## HgMg$_{2}$SeTe$_{2}$ (space group C222)
DFT (PBEsol) results
remark: without LO-TO splitting
highest zone-center phonon: 288 cm-1

## Ti$_{8}$Si$_{2}$C$_{3}$N (space group Cm), strained +4.5% in shear between [001] and [010]
r2SCAN meta-GGA results
density of states within about 0.4 eV of the Fermi level: 0.443 states/eV per atom
energy relative to the unstrained cell: 12.09 meV/atom
shear stress: 6.880 GPa

## YScGe$_{2}$O$_{7}$ (space group C2)
r2SCAN meta-GGA results
volume: 13.2 Å³/atom

## Ta$_{2}$WSiC$_{4}$ (space group P3m1), (0001) biaxial strain, ε = +2.25%
r2SCAN meta-GGA results
density of states within about 0.2 eV of the Fermi level: 0.491 states/eV per atom
energy relative to the unstrained cell: 12.83 meV/atom
mean in-plane stress, positive in tension: 6.560 GPa

## mercury(II) selenide (HgSe) (space group P3$_{2}$21)
HSE06 hybrid DFT results
lattice constant a: 4.524 Å
lattice constant c: 9.929 Å
density: 7.914 g/cm³
mean distance to the nearest neighbour: 2.494 Å
shortest distance from Hg to its first shell of neighbours: 2.494 Å
longest distance from Hg to its first shell of neighbours: 2.494 Å
measured: HgSe (zinc blende, F-43m): density 8.11 g/cm³

## Ba$_{2}$SnTe$_{3}$ (barium tin telluride) (space group C2/c), (001) biaxial strain, ε = -1.5%
DFT (PBEsol) results
volume: 38.4 Å³/atom

## NaHgSe (sodium mercury selenide) (space group C2/m), -1% strain applied along the [001] axis
HSE06 hybrid DFT results
computed smallest direct gap: 1.933 eV
hole mass (harmonic mean over directions): 0.453 m_e

## Ca2Ta2O7 (space group Fd-3m), +0.8% uniaxial strain along [111]
DFT (PBEsol) results
volume: 12.9 Å³/atom
measured: unstrained Ca2Ta2O7 (Fd-3m): volume 12.67 Å³/atom (diffraction)

## Mg$_{2}$AgO$_{6}$I (space group R3), ordered, space group R3, 88% unlike pairs
DFT (PBEsol) results
formation energy: -1.39 eV/atom

## Mg$_{2}$HfGeO$_{6}$ (space group R3)
MN12-L results
computed smallest direct gap: 5.069 eV

## SnPtS3Te (space group P3m1), +1.6% uniaxial strain along [11-20]
DFT-LDA results
density of states within about 0.2 eV of the Fermi level: 0.344 states/eV per atom
energy relative to the unstrained cell: 1.240 meV/atom
uniaxial stress, positive in tension: 1.262 GPa

## intermetallic BaLa$_{2}$Ir (space group R$\bar{3}$m), (0001) biaxial strain, ε = +0.5%
TM results
density of states within about 0.2 eV of the Fermi level: 0.947 states/eV per atom
energy relative to the unstrained cell: 0.312 meV/atom
mean in-plane stress, positive in tension: 0.296 GPa

## intermetallic CrIn (space group Fd$\bar{3}$m)
DFT (PBEsol) results
formation energy: 0.51 eV/atom

## CdBiI (cadmium bismuth iodide) (space group P2$_{1}$/m)
DFT-LDA results
remark: without LO-TO splitting
highest zone-center phonon: 167 cm-1

## ZrCrSi$_{4}$C$_{6}$ (space group Pmm2), -2% strain applied along the [001] axis
PET-OMat-S (machine-learned potential) results
volume: 11.4 Å³/atom

## intermetallic PtZn$_{7}$Ni (space group Fmm2)
DFT (PBEsol) results
elastic Debye temperature: 282.6 K

## RbCuScF$_{6}$ (rubidium copper scandium fluoride) (space group P312)
PBEsol+DMFT results
largest lasting moment of a d shell in the paramagnet: 0.961 μB
largest instantaneous moment of a d shell: 0.981 μB

## hexagonal niobium diboride, strained +6.75% in shear between [1$\bar{1}$00] and [11$\bar{2}$0]
PBEsol+DMFT results
largest lasting moment of a d shell in the paramagnet: 0.084 μB
largest instantaneous moment of a d shell: 1.677 μB
mass enhancement of the quasiparticles: 1.061

## Sc$_{3}$YN$_{2}$ (scandium yttrium nitride) (space group P6$_{3}$/mmc)
r2SCAN meta-GGA results
lattice constant a: 3.245 Å
lattice constant c: 22.26 Å
density: 4.120 g/cm³
mean distance to the nearest neighbour: 2.395 Å
shortest distance from Sc to its first shell of neighbours: 2.207 Å
longest distance from Sc to its first shell of neighbours: 2.300 Å

## TaRh$_{3}$B (tantalum rhodium boride) (space group Pm$\bar{3}$m), at the lattice parameters of HfRh$_{3}$B
PET-MAD-S 1.6 (machine-learned potential) results
bulk modulus: 204 GPa

## CV$_{2}$ (space group P$\bar{3}$m1)
HSE06 hybrid DFT results
volume: 10.5 Å³/atom
measured: CV2 (Pbcn): volume 10.99 Å³/atom (diffraction)

## RbAu$_{3}$S$_{2}$ (rubidium gold sulfide) (space group C2/m)
r2SCAN meta-GGA results
mean distance from the Au site to its first shell of neighbours: 3.031 Å

## intermetallic MoCo$_{3}$ (space group P4/mmm)
DFT (PBEsol) results
volume: 11.5 Å³/atom
measured: MoCo3 (P63/mmc): volume 11.69 Å³/atom (diffraction)

## γ-trigermanium tetranitride
DFT (PBEsol) results
onset of strong absorption (10 per μm): 3.752 eV
reflectance at 589 nm: 22.39 %
refractive index at 589 nm: 2.796
extinction coefficient at 589 nm: 0.003
refractive index at 193 nm: 3.279
extinction coefficient at 193 nm: 1.423
measured: refractive index 2.4 (Brillouin scattering combined with laser ultrasonics)

## MgSnO$_{2}$ (magnesium tin oxide) (space group Pmmn)
DFT (PBEsol) results
volume: 14.1 Å³/atom

## ZnMn$_{2}$SnO$_{6}$ (zinc manganese tin oxide) (space group R3), magnetic moments reversed on every other (0001) plane
mTASK results
magnetic moment: 0.20 μB/atom

## C$_{4}$H$_{12}$Ag$_{2}$N$_{4}$O$_{8}$Pt (space group P2$_{1}$/c), at 1 GPa
r²SCAN+D3(BJ) results
remark: doubtful
hole mass (harmonic mean over directions): 0.962 m_e

## zinc tungsten oxide (ZnWO$_{4}$) (space group P2/c), (010) biaxial strain, ε = +1%
DFT (PBEsol) results
volume: 11.1 Å³/atom
measured: unstrained ZnWO4 (P2/c): volume 11.07 Å³/atom (293 K, diffraction)

## Ti2Co3Si (space group P63/mmc)
DFT (PBEsol) results
density of states within about 0.4 eV of the Fermi level: 1.069 states/eV per atom
shear modulus (Hill average): 98.48 GPa
Young's modulus (Hill average): 257.4 GPa
elastic constant C11: 414.7 GPa
elastic constant C12: 114.4 GPa
elastic constant C13: 134.9 GPa

## COTe (space group R3m), +2% strain applied along the [11$\bar{2}$0] axis
HSE06+D3 results
lattice constant c: 6.307 Å
density: 2.815 g/cm³
mean distance to the nearest neighbour: 1.413 Å
shortest distance from C to its first shell of neighbours: 1.157 Å
longest distance from C to its first shell of neighbours: 1.157 Å
mean transverse strain: -0.349 %

## Ga$_{2}$Al$_{2}$NP$_{3}$ (space group Cm)
r2SCAN meta-GGA results
formation energy: -0.63 eV/atom

## ZnMn$_{2}$TiO$_{6}$ (zinc manganese titanium oxide) (space group R3), (0001) biaxial strain, ε = +1.5%
DFT (PBEsol) results
hole mass (harmonic mean over directions): 1.449 m_e
largest spin moment on one atom: 3.815 μB
energy relative to the unstrained cell: 4.736 meV/atom
mean in-plane stress, positive in tension: 5.065 GPa